1. PbBi2S4 [R-3m]: DFT-PBEsol (remark: without LO-TO splitting) highest zone-center phonon 250 cm⁻¹
2. BeAs2O6 [P-31m]: DFT (r2SCAN) (remark: without LO-TO splitting) highest zone-center phonon 727 cm⁻¹
3. CuAlCl4 [P-42c]: DFT (r2SCAN) (remark: without LO-TO splitting) highest zone-center phonon 510 cm⁻¹
4. cubic ClNaO3: DFT (r2SCAN) (remark: without LO-TO splitting) highest zone-center phonon 992 cm⁻¹; vs expt.: highest zone-centre phonon 984 cm⁻¹ (Raman)
5. CsAuP [Cmce]: r²SCAN+rVV10 (remark: without LO-TO splitting) highest zone-center phonon 421 cm⁻¹
6. NbO2Cl [P21/m]: r²SCAN+D4 (remark: without LO-TO splitting) highest zone-center phonon 737 cm⁻¹
7. As3Lu2O12Rb3 [C2]: DFT (r2SCAN) (remark: without LO-TO splitting) highest zone-center phonon 921 cm⁻¹
8. As2CuLuMg [P3m1]: hybrid DFT (HSE06) (remark: without LO-TO splitting) highest zone-center phonon 314 cm⁻¹